DFT-HSE06 predicts that LaMnAl6 in P4/mmm (spins alternating (110) planes) has a theoretical energy band gap of 0.00 eV.

r2SCAN+rVV10 gives C2 Ca1 Co1 Os1 in I-4m2 a theoretical energy band gap of 0.00 eV.

Measurements on unstrained Ag1 Ga1 O2 (Pna21) find a band gap of 2.19 eV (powder). DFT-HSE06 predicts that Ag1 Ga1 O2 in Pna2_1 (+1% biaxial strain in the (100) plane, other dimensions held) has a theoretical energy band gap of 1.82 eV.

When unstrained SnS2 (4-layer polytype, P63mc) is measured, the band gap is 2.22 eV (optical absorption). mTASK gives 4H-SnS2 in P6_3mc (-1% uniaxial strain along [11-20]) a theoretical energy band gap of 2.44 eV.

PBEsol+DMFT predicts that Ag1 Cr2 Ni1 in P4/mmm has a theoretical energy band gap of 0.00 eV.

B3PW91 predicts that C12H18Cd2Cl4N6Se2 in P-1 has a theoretical energy band gap of 4.05 eV.

HSE06+D3(BJ) predicts that Sn4S4SeTe3 in P3m1 (+1% biaxial strain in the (0001) plane) has a theoretical energy band gap of 0.00 eV.

HSE06+D3 gives HgGaCl4 in P-1 a theoretical energy band gap of 3.95 eV.

r2SCAN+D3(BJ) gives C6H8As2 in P2_1/c (at 8 GPa) a theoretical energy band gap of 0.91 eV.

HISS gives Au1 Ba6 Ni1 in P-31c a theoretical energy band gap of 0.00 eV.

In experiments on unstrained Mo1 Se2 (P63/mmc), the band gap is 1.09 eV. HISS gives Mo1 Se2 in C2/m (+0.75% biaxial strain in the (100) plane) a theoretical energy band gap of 0.00 eV.

DFT-r2SCAN gives La4 Ni3 O8 in I4/mmm (at 4 GPa) a theoretical energy band gap of 0.00 eV.

DFT-HSE06 predicts that C3 Ge3 Si4 in Cm (at 8 GPa) has a theoretical energy band gap of 0.00 eV.

HSE12s gives Ga2 Ir2 Mg1 in P4/mbm (at 6 GPa) a theoretical energy band gap of 0.00 eV.

DFT-HSE06 gives Y6P3As2Bi in C2/m a theoretical energy band gap of 0.00 eV.

DFT (LDA) gives Cd4 Mg1 S3 Te2 in R3m (+3% uniaxial strain along [0001], other dimensions held) a theoretical energy band gap of 0.00 eV.

DFT-HSE06 gives Ge3SnSe2Te2 in P4mm (-1.6% uniaxial strain along [110]) a theoretical energy band gap of 0.47 eV.

rev-vdW-DF2 gives Al2 As1 Ga4 Sb5 in C2 a theoretical energy band gap of 0.30 eV.

DFT (LDA) gives Hf1 Se6 Sn2 in R-3 (-1% biaxial strain in the (0001) plane) a theoretical energy band gap of 0.20 eV.

When C2H5NO2 (P31) at ambient pressure is measured, the optical gap is 4.86 eV (UV-vis transmission). r2SCAN+D4 predicts that γ-glycine (C2H5NO2) in P3_1 (at 4 GPa) has a theoretical energy band gap of 5.45 eV.

rMS-RPBEl gives Cl5 S1 Ta1 Tl2 in I4mm a theoretical energy band gap of 2.59 eV.

rMS-RPBEl gives Ba1 Cd1 Cu4 O6 in Pmm2 a theoretical energy band gap of 0.00 eV.

MS-B86bl predicts that Ag1 Al6 Ni3 Pt2 in Amm2 has a theoretical energy band gap of 0.00 eV.

HSEsol predicts that Au2 Bi1 In1 in P4/mmm (-2.25% uniaxial strain along [100]) has a theoretical energy band gap of 0.00 eV.